{"compound": "BaCa2PbSe", "space_group": "P4/mmm", "method": "RPBE", "elastic constant C33 [GPa]": 61.98, "elastic constant C44 [GPa]": 8.51}
{"compound": "VGaCs4As4", "space_group": "I222", "system": "-3.6% biaxial strain in (010), no Poisson relaxation", "method": "LDA", "total magnetic moment per atom [Bohr magnetons per atom]": 0.00}
{"compound": "Ti2NiMgO6", "space_group": "R3", "system": "at 7.5 GPa", "method": "GGA-PBEsol", "volume per atom [Å^3/atom]": 9.6}
{"compound": "Nb2O5", "space_group": "Pmmn", "system": "on the lattice of V2O5", "method": "optB88-vdW", "calculated VBM–CBM gap [eV]": 2.44, "measured": "Nb2O5 (phase not stated): band gap 3.4 eV (n-type)"}
{"compound": "Cu3S4", "space_group": "Fd-3m", "method": "MACE-MPA-0 (machine-learned potential)", "formation enthalpy [eV per atom]": -0.01}
{"compound": "ordered CuIn0.5Ga0.5Te2", "space_group": "I-4", "method": "GGA-PBEsol", "remark": "doubtful: the gap is so narrow that the bands may be inverted", "m_e* [m_0]": 0.03}
{"compound": "cubic spinel Ga2ZnO4", "method": "PBE0@PBE", "calculated direct band gap [eV]": 5.180}
{"compound": "RuTa2N3", "space_group": "P-6", "method": "PW91", "volume per atom [Å^3/atom]": 11.5}
{"compound": "KLaTi2O6", "space_group": "P4/mmm", "system": "-3% uniaxial strain along [100]", "method": "PET-OMat-S (machine-learned potential)", "volume per atom [Å^3/atom]": 12.0}
{"compound": "SnTiPb2O6", "space_group": "Amm2", "method": "GGA-PBE", "volume per atom [Å^3/atom]": 13.8}
{"compound": "ordered Sn0.3Ge0.3Si0.4", "space_group": "Imm2", "system": "(001) plane strained biaxially by -1.5%", "method": "GGA-PBE", "volume per atom [Å^3/atom]": 25.3}
{"compound": "ordered Ba0.5Sr0.5MnO3", "space_group": "P-6m2", "system": "ferromagnetic", "method": "GGA-PBEsol", "highest spin magnetic moment among all atomic sites [Bohr magnetons]": 2.684}
{"compound": "rhombohedral GeSe", "method": "GGA-PBE", "volume per atom [Å^3/atom]": 23.5, "measured": "GeSe (Pnma): volume 22.57 Å³/atom (diffraction)"}
{"compound": "RuTiSr2O6", "space_group": "I4/m", "system": "(001) plane strained biaxially by +1.6%", "method": "GGA-PBEsol", "remark": "doubtful: the run may have ended in a false, metastable or unconverged electronic or spin state", "total magnetic moment per atom [Bohr magnetons per atom]": 0.00}
{"compound": "WCrN2", "space_group": "P-6m2", "method": "LDA", "near-Fermi-level density of states (DOS, window half-width ≈ 0.2 eV) [states/eV per atom]": 0.784, "average v_F [10⁵ m/s]": 3.479, "highest spin magnetic moment among all atomic sites [Bohr magnetons]": 0.000}
{"compound": "Sb2IrCoO6", "space_group": "P4mm", "method": "BLYP", "total magnetic moment per atom [Bohr magnetons per atom]": 0.28}
{"compound": "BaHf3O6", "space_group": "P4/mmm", "method": "GGA-PBEsol", "volume per atom [Å^3/atom]": 13.6}
{"compound": "Ge3C", "space_group": "P2_1/m", "method": "r²SCAN", "lattice parameter a [angstrom]": 6.012, "cell length b [angstrom]": 3.723, "c-axis lattice parameter [angstrom]": 6.259, "calculated density [g/cm3]": 5.451, "average nearest-neighbor distance [angstrom]": 2.118, "β (conventional cell) [deg]": 90.65}
{"compound": "FeGa2Te4", "space_group": "P-42m", "method": "GGA-PBEsol", "remark": "not the ground state", "volume per atom [Å^3/atom]": 29.1}
{"compound": "CrMo7N8", "space_group": "Cm", "system": "-1.5% biaxial strain in (001), no Poisson relaxation", "method": "r²SCAN", "near-Fermi-level density of states (DOS, window half-width ≈ 0.4 eV) [states/eV per atom]": 0.408}
{"compound": "ordered LiTa0.5Nb0.5O3", "space_group": "R-3", "system": "[11-20] axis strained uniaxially by +3%", "method": "mBJ", "calculated direct band gap [eV]": 3.879}
{"compound": "Al4P3", "space_group": "R-3m", "method": "rev-vdW-DF2", "calculated VBM–CBM gap [eV]": 0.00}
{"compound": "Nb4TaCN4", "space_group": "P3m1", "method": "rSCAN", "near-Fermi-level density of states (DOS, window half-width ≈ 0.2 eV) [states/eV per atom]": 0.289}
{"compound": "trigonal Se", "space_group": "P3121", "method": "PBE+D3", "remark": "doubtful: it relaxed to a cell whose proportions differ from the given one's by over 8%", "volume per atom [Å^3/atom]": 26.0, "measured": "volume 26.10 Å³/atom (diffraction)"}